DFT results

crystal & space group & system & measured & theory & remark & result \\
\hline
Ti-Ta-W-Mo compound TiTaW₂Mo₄ & No. 123 & - & - & EAM (force field) & - & V/N 16.2 A^3/atom \\
tantalum nitride (TaN) & No. 189 & at p = 2 GPa & - & PBEsol & - & density of states N(E) averaged over approximately EF ± 0.2 eV 0.096 states/eV per atom \\
Y-Mn-Al compound YMnAl₂ & No. 63 & - & - & HSE12s & - & magnetic moment 0.97 μB per atom \\
cadmium tin sulfide (CdSn₄S₅) & No. 166 & - & - & PBEsol & - & formation energy from the elements -0.48 eV/atom \\
Ba₄SnGeSeS₇ & No. 1 & - & - & HISS & - & energy relative to the composition-weighted average of Ba₄Sn₂SeS₇ and Ba₄Ge₂SeS₇ in their P1 forms 7.818 meV/atom \\
Zn6SeO5 & P31m & - & - & PBEsol & - & frequency of the highest optical mode at Γ in the computed cell 514.1 cm-1; energy relative to the composition-weighted average of ZnO and ZnSe in their P63mc forms 58.60 meV/atom \\
Cs₂B₂ZrO₆ & No. 166 & - & - & B3PW91 & doubtful: it relaxed to a cell whose proportions differ from the given one's by over 8% & theoretical bandgap 5.08 eV \\
Pb7HgTe8 & Pmmm & - & - & GFN1-xTB (tight binding) & - & V/N 29.8 A^3/atom \\
Mo₂BSi & No. 194 & - & - & PET-OMat-S (machine-learned potential) & - & GH 131.2 GPa; isotropic Young's modulus in the Voigt–Reuss–Hill (VRH) scheme 328.6 GPa; elastic stiffness coefficient c11 338.4 GPa; elastic stiffness coefficient c12 131.6 GPa; elastic stiffness coefficient c13 168.1 GPa; elastic stiffness coefficient c33 387.6 GPa \\
Ca-Cd-Ru-Zn compound CaCd₃Ru₂Zn₆ & No. 160 & - & - & PBEsol & - & V/N 16.3 A^3/atom \\
half-Heusler YPtSb & - & uniaxial strain ∥ [111]: -2.25%, transverse dimensions constant & unstrained YPtSb (F-43m): band gap = 0.16 eV (high-temperature resistivity) & rSCAN & - & theoretical Eg (direct) 0.584 eV \\
zirconium tantalum niobium silicide (ZrTa₂NbSi₂) & No. 8 & - & - & r²SCAN & - & density of states N(E) averaged over approximately EF ± 0.2 eV 0.582 states/eV per atom; direction-averaged ρλ 13.65 10⁻¹⁶ Ω m² \\
La-Y-Ir compound LaYIr₄ & No. 216 & - & - & PBEsol+SOC & doubtful: the average over energy may be far from the value at the Fermi level itself, and can even change the other way & density of states N(E) averaged over approximately EF ± 0.2 eV 0.697 states/eV per atom \\
Co-Ni compound CoNi & No. 221 & - & - & PBEsol & - & formation energy from the elements 0.17 eV/atom \\
cesium rubidium sulfide (CsRbS₂) & No. 44 & - & - & HSE06 & - & length of lattice vector a 5.129 Å; unit-cell edge length b 7.190 Å; length of lattice vector c 8.855 Å; theoretical density 2.873 g/cc; ⟨dNN⟩ 2.763 Å \\
Ca-Zr-Ir compound CaZrIr & No. 129 & - & - & SOGGA11 & - & V/N 25.7 A^3/atom \\
ZrTi2InB & P4/mmm & - & - & PBEsol & - & elastic stiffness coefficient c33 303.4 GPa; elastic stiffness coefficient c44 67.92 GPa; orientationally averaged unscreened plasma frequency 3.091 eV; Drude plasma frequency for light polarized in the basal plane 3.032 eV; free-carrier plasma energy in the c direction 3.206 eV; direction-averaged ρλ 15.01 10⁻¹⁶ Ω m² \\
barium zirconium aluminum oxide (Ba₃ZrAl₂O₉) & No. 164 & - & - & MS-B86bl & - & formation energy from the elements -2.68 eV/atom \\
1T-NbSe₂ & - & at p = 8 GPa & NbSe2 (P-6m2) at ambient pressure: volume = 21.56 Å³/atom (diffraction) & HSE06+D3(BJ) & - & V/N 18.1 A^3/atom \\
scandium yttrium aluminum nitride (Sc₂YAl₂N₅) & No. 160 & biaxially strained by -1.5% in the (0001) plane & - & r²SCAN & - & energy relative to the unstrained structure 7.949 meV/atom; mean in-plane stress σ∥ (positive = tensile) -8.095 GPa \\
Mn-Pd-Pb compound MnPd₂Pb & No. 225 & at the lattice parameters of MnPd₂Sn & - & HSE06 & - & density of states N(E) averaged over approximately EF ± 0.2 eV 0.309 states/eV per atom; spin polarization near the Fermi level -4.97 %; highest spin magnetic moment among all atomic sites 4.497 μ_B \\
Zr₄SnC₂Sb & No. 187 & - & - & MACE-MPA-0 (machine-learned potential) & - & GH 81.22 GPa; isotropic Young's modulus in the Voigt–Reuss–Hill (VRH) scheme 207.5 GPa; elastic stiffness coefficient c11 252.8 GPa; elastic stiffness coefficient c12 104.7 GPa; elastic stiffness coefficient c13 106.0 GPa; elastic stiffness coefficient c33 261.7 GPa \\
sodium copper silver chloride (NaCu₂Ag₃Cl₆) & No. 5 & - & - & TM & - & direction-averaged hole mass mh (harmonic mean) 1.498 m_e \\
ZnCd₄SSeTe₃ & No. 8 & - & - & HSE06 & - & theoretical bandgap 1.27 eV \\
SrRu₂S₄O₂ & No. 5 & biaxially strained by -1% in the (001) plane & - & r²SCAN+SOC & - & theoretical bandgap 0.00 eV \\
Si₂CGe & No. 42 & under uniaxial strain of -1.6% in the [001] direction & - & r²SCAN & - & lowest zone-center optical phonon frequency (negative if imaginary) 160.3 cm-1 \\
YSi2 & P6/mmm & +3.6% uniaxial strain along [1-100] & - & r²SCAN+rVV10 & doubtful & energy relative to the unstrained structure -8.723 meV/atom \\
Ba2Pd2SiGe5 & Amm2 & +2.4% shear strain between [010] and [100] & - & SevenNet-0 (machine-learned potential) & without LO-TO splitting & maximum zone-center phonon frequency (no LO-TO splitting) 296 cm-1 \\
wurtzite BeS & - & at p = 3 GPa & - & HSEsol & without LO-TO splitting & maximum zone-center phonon frequency (no LO-TO splitting) 646 cm-1 \\
Ca-Mg-Pt compound CaMg₂Pt₂ & No. 139 & - & - & PBEsol & - & density of states N(E) averaged over approximately EF ± 0.2 eV 0.356 states/eV per atom; GH 26.05 GPa; isotropic Young's modulus in the Voigt–Reuss–Hill (VRH) scheme 70.49 GPa; elastic stiffness coefficient c11 99.51 GPa; elastic stiffness coefficient c12 56.98 GPa; elastic stiffness coefficient c13 68.93 GPa \\
Hg2SeS & P1 & - & - & LDA & - & me* 1.00 m_e \\
AgCuHgSnSe4 & I-4 & on the lattice of AgCuHgGeSe4 & - & HSE06 & - & theoretical bandgap 0.28 eV \\